Computed values

r2SCAN predicts that neutral zinc on the silicon site (site 1 of 3) in tetragonal La2Rh3Si4Zn (P-4m2) (relative to the pure elements, supercell of 40 atoms) has a defect formation enthalpy ΔHf of 1.0 eV.

HSE06 predicts that tetragonal BiCLa2Mg (P4/mmm) (remark: doubtful) has a density of states within about 0.4 eV of the Fermi energy of 0.383 states/eV per atom.

PET-MAD-S 1.6 (machine-learned potential) gives a fluorine substitutional on boron in tetragonal BCr2 (on 1 of 8 sublattice sites) an energy of substitution of 2.2 eV.

r2SCAN predicts that neutral zinc on the yttrium site in trigonal RhYZn (P31m) (27-atom host supercell) has an average outward displacement of the defect's nearest neighbors of -0.070 Å and a maximum host-atom displacement of 0.322 Å.

r2SCAN gives monoclinic AgCu5Sb2Sn2 (Pm) a density of states within about 0.4 eV of the Fermi energy of 0.358 states/eV per atom, a Hill-averaged shear modulus GH of 16.18 GPa, a Hill Young's modulus EH of 45.83 GPa, a maximum zone-centre phonon frequency ω_max of the modelled cell of 178.3 cm⁻¹, an alloy formation enthalpy from the P21/m parent compounds Ag3SnSb and Cu3SnSb of 23.71 meV/atom and a Poisson's ratio from the Hill-averaged bulk and shear moduli of 0.416.

OFR2 gives a neutral missing silver atom in rhombohedral Ag2Cl6Rh (R-3) (relative to the pure elements, supercell of 36 atoms) (remark: doubtful: it includes the strain energy of another functional's geometry) a defect formation enthalpy ΔHf of 1.0 eV.

PBEsol gives tetragonal CuHfPd2 (I4/mmm) a B0 of 187 GPa.

TM predicts that Ni2SnTe2 (P63/mmc) (remark: doubtful: it includes the strain energy of another functional's geometry) has an enthalpy of formation of -0.3 eV atom⁻¹.

HSE06 gives a (100)-oriented tetragonal AgAuCl6Fr2 surface (I4/mmm) (d_slab = 7.2 Å) an average nearest-neighbor distance ⟨dNN⟩ of 2.581 Å, a z_max − z_min of the slab's atomic positions of 7.055 Å and a closest atom–atom distance of 2.291 Å.

r2SCAN+SOC predicts that monoclinic Ba2FN2 (C2/c) has a theoretical bandgap energy of 0.0 eV.

rVV10 gives a neutral missing hafnium atom (site 1 of 3) in trigonal Hf3S4Te2 (P3m1) (36-atom host supercell) (remark: doubtful: the cell, or its vacuum, may be too small for this result) a density of states within about 0.4 eV of the Fermi energy of 0.221 states/eV per atom.

r2SCAN+rVV10 predicts that orthorhombic AsHfMoSi7W2 (Cmmm) (long dopant–dopant distance) has a density of states within about 0.4 eV of the Fermi energy of 0.253 states/eV per atom.

MACE-MPA-0 (machine-learned potential) gives monoclinic GeO8SiSnZr (Pm) a Debye temperature from elastic constants of 664.2 K.

PBEsol gives a (11-20)-oriented hexagonal Al5Ga surface (P-6m2) (d_slab = 8.5 Å) (remark: doubtful) a density of states within about 0.2 eV of the Fermi energy of 0.363 states/eV per atom.

r2SCAN predicts that tetragonal ordered W1.5Mo1.5Pt (P-4m2) has a density of states within about 0.4 eV of the Fermi energy of 0.744 states/eV per atom.

r2SCAN predicts that Sr2PbO4-type Cd2O4Sn has a lattice parameter along the a axis of 5.586 Å, a cell parameter along the b axis of 9.938 Å and a lattice constant c of 3.201 Å. Experimentally, it has a = 5.546, b = 9.888, c = 3.193 Å (diffraction, on the paper's own axes).

r2SCAN+rVV10 gives the (110) surface of MgC2 (P42/mnm) (11.1 Å film) a conduction band minimum below the vacuum level of 3.8 eV.

r2SCAN+D3(BJ) predicts that a free-standing 2D crystal of monoclinic ordered Zr0.5Ti0.5SeTe (P2/m) (1-layer-thick film) has a cleavage energy of 0.4 J/m2.

r2SCAN gives a zinc substitutional on aluminum (8-fold site) in rhombohedral Al3HfNi4 (R-3m) (on 1 of 12 sublattice sites) a lattice parameter along the a axis of 4.157 Å, a lattice constant c of 20.57 Å, a ⟨dNN⟩ (dopant site, 8-fold coordination) of 2.547 Å and a volumetric strain based on volume per atom of -0.039 %.

r2SCAN+rVV10 predicts that kotulskite (PdTe) (P63/mmc) has a density of states within about 0.4 eV of the Fermi energy of 0.507 states/eV per atom.

PET-OMat-S (machine-learned potential) gives V3WC4 (Fmm2) a Hill-averaged shear modulus GH of 181.2 GPa, a Hill Young's modulus EH of 458.9 GPa, a maximum zone-centre phonon frequency ω_max of the modelled cell of 660.7 cm⁻¹, an alloy formation enthalpy from the P-6m2 parent compounds VC and WC of -0.041 meV/atom, a Poisson's ratio from the Hill-averaged bulk and shear moduli of 0.266 and a polycrystalline longitudinal sound velocity of 8.246 km/s.

SCAN+rVV10 gives a (110)-oriented orthorhombic OSY surface (Cmce) (d_slab = 5.1 Å) a VBM depth below vacuum of 5.0 eV.

PBEsol predicts that a neutral Co vacancy (next to 1 Al, 2 Co and 9 Cu) in Co4Cu7Al (Cm) (36-atom cell) has an average outward displacement of the defect's nearest neighbors of -0.008 Å and a maximum host-atom displacement of 0.102 Å.

HISS gives a sheet of CrPO5 (P4/n) (2 layers) a conduction band minimum below the vacuum level of 5.5 eV.

PET-OMat-S (machine-learned potential) gives Hf substituting for Y in tetragonal YC2 (I4/mmm) (1 in 8) an energy of substitution of 1.1 eV.

WC gives monoclinic Ba7O16PbSi4 (Pm) (remark: doubtful: it includes the strain energy of another functional's geometry) an alloy formation enthalpy from the Pnma parent compounds Ba2SiO4 and Pb2SiO4 of -2.007 meV/atom.

PBEsol gives a (100)-oriented monoclinic CoNi4 surface (C2/m) (d_slab = 7.1 Å) an average nearest-neighbor distance ⟨dNN⟩ of 2.390 Å, a z_max − z_min of the slab's atomic positions of 6.159 Å and a closest atom–atom distance of 2.369 Å.

HSE06 predicts that a (010)-oriented monoclinic O2SnZn surface (Pm) (d_slab = 5.1 Å) has a VBM depth below vacuum of 5.4 eV.

HSE06 predicts that a (100)-oriented tetragonal CoNi2Pt surface (I-4m2) (d_slab = 3.6 Å) has a magnetization M of 1.2 μ_B/atom.

PBEsol+SOC predicts that a sheet of CoO2 (R-3m) (1 layer) has a density of states within about 0.2 eV of the Fermi energy of 0.718 states/eV per atom, a largest local spin magnetic moment μ_spin of 0.764 Bohr magnetons and a maximum magnitude of the site-projected orbital moment of 0.052 Bohr magnetons.

r2SCAN+rVV10 predicts that Ni substituting for Pd (site 3 of 3) in Sr2Pd4Sn3As (P-4m2) (1 in 16) (remark: doubtful: it includes the strain energy of another functional's geometry) has an energy of substitution of 0.6 eV.

r2SCAN+SOC predicts that a (100)-oriented monoclinic Au3Cu4Rh surface (C2/m) (d_slab = 4.0 Å) (remark: doubtful: it includes the strain energy of another functional's geometry) has a surface energy per unit area of 1.6 J/m2.